{"formula": "Gd2SiI2", "sg": "P-3m1", "xc": "HSE06 hybrid DFT", "calculated minimum vertical gap between the valence and conduction bands [eV]": 0.49}
{"formula": "Cu₂CdSnSe₃S", "sg": "Cm, #8", "xc": "HSE06 hybrid DFT", "calculated minimum vertical gap between the valence and conduction bands [eV]": 0.76}
{"formula": "InGeSe", "sg": "R-3m", "xc": "HSE06 hybrid DFT", "calculated minimum vertical gap between the valence and conduction bands [eV]": 0.97, "calculated band gap including spin-orbit coupling [eV]": 0.94, "theoretical density [g cm⁻³]": 5.06, "signed distance to the hull of all other phases (positive above) [meV atom⁻¹]": 6}
{"formula": "Ca₃Al₂Si₃O₁₂", "sg": "Ia-3d, #230", "xc": "HSE06 hybrid DFT", "calculated minimum vertical gap between the valence and conduction bands [eV]": 7.07}
{"formula": "cubic STO", "sg": "Pm-3m, #221", "xc": "r2SCANh", "calculated minimum vertical gap between the valence and conduction bands [eV]": 3.47, "calculated band gap including spin-orbit coupling [eV]": 3.09, "theoretical density [g cm⁻³]": 5.15, "signed distance to the hull of all other phases (positive above) [meV atom⁻¹]": -48, "experimental value": "smallest direct gap = 3.75 eV (perovskite, ellipsometry), band gap = 3.3 eV (cubic perovskite, indirect, approximate), density = 5.1 g/cm³ (synthetic, specific gravity)"}
{"formula": "BaGa₄O₇", "sg": "Pnma, #62", "xc": "HSE06 hybrid DFT", "calculated minimum vertical gap between the valence and conduction bands [eV]": 4.58, "calculated band gap including spin-orbit coupling [eV]": 4.58}
{"formula": "ZnMo2O7", "sg": "P21", "xc": "HSE06 hybrid DFT", "calculated minimum vertical gap between the valence and conduction bands [eV]": 4.86}
{"formula": "Be₂Ge₂As₃P", "sg": "C2, #5", "xc": "HSE06 hybrid DFT", "calculated minimum vertical gap between the valence and conduction bands [eV]": 1.71}
{"formula": "Ca₂MnS₃", "sg": "Pnma, #62", "xc": "HSE06 hybrid DFT", "calculated minimum vertical gap between the valence and conduction bands [eV]": 2.99}
{"formula": "MgHg4Te5", "sg": "I-4m2", "xc": "HSE06 hybrid DFT", "calculated minimum vertical gap between the valence and conduction bands [eV]": 0.49}
{"formula": "SnGeTe2", "sg": "Pm", "xc": "HSE06 hybrid DFT", "calculated minimum vertical gap between the valence and conduction bands [eV]": 0.25}
{"formula": "Gd₃AsO₇", "sg": "Pnma, #62", "xc": "HSE06 hybrid DFT", "calculated minimum vertical gap between the valence and conduction bands [eV]": 4.54}